compound  space group  system  theory  remark  result  measured
W4S3Se2Te3  Pm  -1.5% biaxial strain in the (001) plane  r²SCAN+rVV10  -  mean atomic volume 22.6 Å^3/atom  -
Cd<sub>3</sub>SeTe<sub>2</sub>  Imm2, #44  under biaxial strain of -1.5% in the (010) plane  WC  -  mean atomic volume 31.8 Å^3/atom  -
1T-TaS2  P-3m1  -  vdW-DF-C09  -  mean atomic volume 18.4 Å^3/atom  TaS2 (Fmm2): volume = 35.06 Å³/atom (diffraction)
niobium carbide (NbC)  P-6m2, #187  -  GGA-PBEsol  -  mean atomic volume 11.3 Å^3/atom  NbC (Fm-3m): volume = 11.16 Å³/atom (diffraction)
Zr<sub>2</sub>CN  P3m1, #156  -  r²SCAN  -  unit cell dimension a 3.292 Å; cell length c 16.11 Å; D<sub>calc</sub> 6.869 g/cc; avg. NN distance r<sub>NN</sub> 2.306 Å  -
Mo<sub>2</sub>W<sub>2</sub>SSe<sub>7</sub>  P3m1, #156  -  PBE+D3(BJ)  -  harmonic average of the effective mass of holes over crystal directions 0.986 mₑ  -
alpha-cesium lead bromide  -  under biaxial strain of +1.5% in the (001) plane  HSE06@PBE  -  calculated band-gap energy 1.97 eV  -
SnZrPb<sub>2</sub>O<sub>6</sub>  Amm2, #38  -  MACE-MPA-0 (machine-learned potential)  without LO-TO splitting  ω<sub>max</sub>(Γ) 664 cm⁻¹  -
V<sub>2</sub>InTlO<sub>8</sub>  P-1, #2  -  PBE+U  -  net magnetization 0.00 Bohr magnetons per atom  -
gallium (Ga)  Cmce, #64  -2.4% uniaxial deformation along [010], cell otherwise fixed  PW91  -  mean density of states in a window of roughly ±0.2 eV centred on E<sub>F</sub> 0.220 states/eV per atom  -
BaCaZr2O6  Pmm2  -  GGA-PBE  -  mean atomic volume 14.8 Å^3/atom  -
TaAl<sub>2</sub>PO<sub>8</sub>  P2, #3  -  GGA-PBE  -  E<sub>f</sub> -2.54 eV per atom  -
SnZrS<sub>2</sub>Se<sub>2</sub>  -  free-standing 2D crystal, uniaxially strained by +1% along a shortest lattice vector  GGA-PBEsol  -  strain energy per atom 0.784 meV atom⁻¹; 2D uniaxial stress σ (positive in tension) 0.656 N/m  -
t-zirconia  -  -  PBE+U  doubtful  harmonic average of the effective mass of holes over crystal directions 1.488 mₑ  -
SnSi3CGe3  Amm2  +2% uniaxial strain along [010]  GGA-PBEsol  -  mean density of states in a window of roughly ±0.2 eV centred on E<sub>F</sub> 0.250 states/eV per atom  -
β-ZnNi  Pm-3m, #221  -  GGA-PBE  -  mean atomic volume 12.1 Å^3/atom  volume = 12.30 Å³/atom (diffraction)
L12 lanthanum tristannide  -  -  r²SCAN  without LO-TO splitting  ω<sub>max</sub>(Γ) 141 cm⁻¹  -
silicon carbide (SiC)  P3m1, #156  +3% uniaxial deformation along [0001]  GFN1-xTB (tight binding)  -  m<sub>e</sub>* 0.61 mₑ  unstrained SiC (alpha, wurtzite, P63mc): electron mass = 0.6 m_e (300 K)
Al<sub>4</sub>VNbSc<sub>2</sub>Sb<sub>4</sub>  C222, #21  -  PET-OMat-S (machine-learned potential)  -  mean atomic volume 19.7 Å^3/atom  -
Sn<sub>2</sub>Cu<sub>3</sub>Ag<sub>3</sub>  Pmm2, #25  under biaxial strain of -1% in the (001) plane  GGA-PBEsol  -  mean atomic volume 16.0 Å^3/atom  -
strontiofluorite (strontium fluoride)  -  under biaxial strain of +1% in the (001) plane  PBE+D3(BJ)  -  harmonic average of the effective mass of holes over crystal directions 2.255 mₑ; strain energy per atom 0.942 meV atom⁻¹; mean in-plane stress (negative in compression) 1.279 GPa  -
YScSi2O7  C2  -  GGA-PBEsol  -  m<sub>e</sub>* 1.84 mₑ  -
IrRu<sub>6</sub>  P-3m1, #164  at a pressure of 1.5 GPa  GFN1-xTB (tight binding)  -  mean atomic volume 14.1 Å^3/atom  -
InBNP  P3m1, #156  -  PET-MAD-S 1.6+D3(BJ) (machine-learned potential)  -  elastic stiffness c44 23.19 GPa; VRH Poisson's ratio 0.322; longitudinal wave velocity of the polycrystalline aggregate 6.434 km/s; transverse wave speed c<sub>T</sub> in a polycrystalline solid 3.294 km/s; θ<sub>D</sub>^el 459.1 K  -